First-principles data

Calculations on TiWAsP (Imm2) with PET-OMAD-S (machine-learned potential) yield a formation energy of -0.7 eV per atom. With DFT (PBE), we obtain for Co1 Fe1 Mn2 (P4mm, #99) a formation energy of 0.0 eV per atom. With DFT (PBEsol), we obtain for Au1 Ni2 Sn1 (Fm-3m, #225) a formation energy of -0.2 eV per atom. Calculations on C1 N1 Ta1 W1 (Pmm2, #25) with DFT (PBE) yield a formation energy of -0.6 eV per atom. Experimentally, LiAlO2 (P41212) has a formation enthalpy of -1190 kJ/mol (298 K, Kubaschewski's thermochemical tables). Calculations on LiAlO2 (P41212) with DFT (PBE) (remark: doubtful: it includes the strain energy of another functional's geometry) yield a formation energy of -2.7 eV per atom. With MACE-MPA-0 (machine-learned potential), we obtain for Cl6 Cs5 Rb1 (P-3m1, #164) a formation energy of -2.1 eV per atom. Calculations on C1 Ge3 Sn4 (P-43m, #215) with r2SCAN meta-GGA yield a formation energy of 0.4 eV per atom. Calculations on Cd4 Hg2 S3 Se3 (P3m1, #156) with DFT (PBEsol) (remark: doubtful: it includes the strain energy of another functional's geometry) yield a formation energy of -0.5 eV per atom. With r2SCAN meta-GGA, we obtain for Cl1 Cs1 I2 Pb1 (P4/mmm, #123) a formation energy of -1.4 eV per atom. Calculations on Mo1 Nb1 W1 (P-3m1, #164) with PET-MAD-S 1.6 (machine-learned potential) yield a formation energy of 0.0 eV per atom. Experimentally, NiSi (Pnma) has a formation enthalpy of -85.3 kJ/mol, or -0.442 eV/atom (298 K). Calculations on MnP-type NiSi (Pnma, #62) with DFT-LDA (remark: doubtful: it includes the strain energy of another functional's geometry) yield a formation energy of -0.5 eV per atom. Calculations on a sheet of SnSiS2Se2 (Pm) (1 layer) with PBE+D3(BJ) yield a formation energy of -0.4 eV per atom.